Computed values

Task: estimate the LDA result for FeCoNi (space group I4mm).
Answer: density of electronic states g(E) within roughly 0.2 eV on either side of the Fermi level 1.192 states/eV per atom, mean carrier speed at the Fermi energy 2.500 10⁵ m/s, spin polarization ratio near the Fermi energy -67.93 % and maximum site-projected spin moment 2.530 μB

Task: estimate the PBEsol result for the (001) surface of Na2FeCdAs2 (space group P-4m2) (7.2 Å film).
Answer: density of electronic states g(E) within roughly 0.2 eV on either side of the Fermi level 0.727 states/eV per atom, spin polarization ratio near the Fermi energy -72.06 % and maximum site-projected spin moment 2.950 μB

Task: estimate the r2SCAN+rVV10 result for CrB-type nickel monoboride(001) surface (10.4 Å thick layer).
Answer: density of electronic states g(E) within roughly 0.2 eV on either side of the Fermi level 0.287 states/eV per atom

Q: What does LDA give for a neutral Nb vacancy in BaTaNb2O6 (space group Amm2) (30-atom cell)?
A: The density of electronic states g(E) within roughly 0.4 eV on either side of the Fermi level is 0.216 states/eV per atom.

Q: What does HSE06@PBE give for B2NP (space group P3m1)?
A: The calculated bandgap is 1.06 eV.

Q: What does PBE give for Pd3Pt3SiGe2 (space group P-6)?
A: The density of electronic states g(E) within roughly 0.4 eV on either side of the Fermi level is 0.205 states/eV per atom.

Task: estimate the PBEsol result for Sn2Au7Rb4 (space group R-3m).
Answer: ΔHf -0.29 eV atom⁻¹

Experimentally, MnSi (P213) has a volume of 11.82 Å³/atom (diffraction).
Task: estimate the PBEsol result for B20 manganese monosilicide.
Answer: volume 11.2 Å³/atom

Task: estimate the PBE result for the (11-20) surface of GeSi4C (space group P3m1) (3.6 Å film).
Answer: ionisation energy 4.95 eV

Q: What does r2SCAN give for PtHfSSe3 (space group Cm)?
A: The calculated direct gap Eg,dir is 1.136 eV.

Q: What does EAM (force field) give for W6Ta(001) surface (space group C2/m) (14.0 Å thick layer)?
A: The surface energy γ is 3.02 J/m².

Q: What does RPBE give for a freestanding sheet of SnGeTe2 (remark: doubtful)?
A: The E_vac − E_CBM is 3.15 eV.

Task: estimate the PBEsol result for Zr2HfN4 (space group Imma).
Answer: electron effective mass m* 0.24 m_0

Task: estimate the PBE result for NiCoSi4(100) surface (space group Pmmn) (7.5 Å thick layer) (remark: doubtful: it includes the strain energy of another functional's geometry).
Answer: surface energy γ 1.44 J/m²

Task: estimate the PBE result for the neutral Va_Ti defect in B27 titanium monosilicide (32-atom supercell, Ti-rich conditions).
Answer: defect formation enthalpy ΔHf 3.23 eV

Q: What does rVV10 give for Te5Se (space group C2)?
A: The calculated bandgap is 0.19 eV.